{"compound": "rhombohedral BiScO3 (bismuth scandium oxide)", "space_group": "R3c", "measured": "BiScO3 (C2): volume 13.73 Å³/atom (diffraction)", "method": "DFT-PBEsol", "volume [Å³ per atom]": 13.5}
{"compound": "L12 Pd3Pt", "space_group": "Pm-3m", "method": "DFT-PBE", "volume [Å³ per atom]": 15.4}
{"compound": "BN", "system": "O substituting for N in a sheet, 1 in 16", "method": "DFT-PBE", "work function [eV]": 1.34}
{"compound": "Ce2NAs", "system": "(11-20)-oriented film, film thickness ~8 Å, plane indexed on the ordered lattice", "method": "DFT-PBEsol", "lattice constant a [Å]": 6.519, "lattice constant b [Å]": 6.807, "mean distance to the nearest neighbour [Å]": 2.448, "height between the outermost atoms [Å]": 6.216}
{"compound": "ZnWO4", "space_group": "C2/c", "system": "sheet, 2 layers", "method": "DFT (LDA)", "ionization potential [eV]": 7.79}
{"compound": "HfO2", "space_group": "P42/nmc", "system": "Ta substituting for Hf, 1 in 8", "measured": "undoped HfO2 (P21/c): band gap 5.9 eV", "method": "DFT-r2SCAN", "calculated widest gap near the Fermi level [eV]": 3.870, "calculated gap between filled and empty levels [eV]": 0.384}
{"compound": "Sc2InAl2N5", "space_group": "R3m", "system": "neutral Al-on-In antisite, 40-atom cell", "method": "DFT-PBEsol", "mean outward shift of the defect site's first shell of neighbours [Å]": -0.127, "largest shift of a host atom [Å]": 0.130}
{"compound": "monoclinic TiVO4", "space_group": "Cm", "method": "DFT-PBE", "density of states within about 0.4 eV of the Fermi level [states/eV per atom]": 0.290, "spin polarisation near the Fermi level [%]": 93.38, "largest spin moment on one atom [μB]": 0.906, "energy of mixing from VO2 and TiO2 in the C2/m structure [meV/atom]": 19.22}
{"compound": "monoclinic TiNbGe2Si2", "space_group": "C2", "system": "(100)-oriented surface, 8.5 Å thick", "method": "DFT-PBEsol", "density of states within about 0.2 eV of the Fermi level [states/eV per atom]": 0.597}
{"compound": "Zn2Sn2GeO8", "space_group": "C2/m", "system": "(100) surface, 10.4 Å film", "method": "DFT-PBEsol", "surface energy [J/m²]": 0.28}
{"compound": "GeSb2Se4", "space_group": "R3m", "system": "neutral Se vacancy (site 2 of 4), 28-atom cell", "method": "DFT-HSE06", "remark": "doubtful: the step to a band edge, which was taken from another method's bands, may not hold here", "calculated widest gap near the Fermi level [eV]": 0.533, "calculated gap between filled and empty levels [eV]": 0.533}
{"compound": "LaLuO3", "space_group": "P3m1", "system": "(11-20) surface, 5.6 Å film", "method": "DFT-PBE", "electron affinity [eV]": 1.50}
{"compound": "SrIrO3", "space_group": "Cmcm", "method": "LAK", "density of states within about 0.4 eV of the Fermi level [states/eV per atom]": 0.237, "spin polarisation near the Fermi level [%]": -67.28, "largest spin moment on one atom [μB]": 0.652}
{"compound": "CdI2-type cobalt(IV) oxide", "system": "nanosheet, 3L", "method": "rev-vdW-DF2", "work function [eV]": 7.93}
{"compound": "orthorhombic ordered Hf0.75Ti0.25O2", "space_group": "Immm", "method": "DFT-PBE", "mean electronic relative permittivity": 5.362, "long-wavelength refractive index (mean over directions)": 2.316}
{"compound": "monoclinic ordered Ge0.5Si0.5O2", "space_group": "P21/c", "system": "(010)-oriented surface, 4.3 Å thick", "method": "DFT-PBEsol", "mean distance to the nearest neighbour [Å]": 1.744, "distance between the film's outermost nuclei [Å]": 4.024, "shortest distance between two atoms [Å]": 1.707}